BiCd2VO6 (Cmc21): calculated and measured properties

### Band gap
| source | value | notes |
|---|---|---|
| expt. | 2.78 eV | powder, 295 K, diffuse reflectance |
| r²SCAN+rVV10 | 2.72 eV | calculated |
| r²SCAN | 2.76 eV | calculated |
| HSE06 | 3.56 eV | calculated |
| G0W0 with spin-orbit coupling | 3.88 eV | calculated |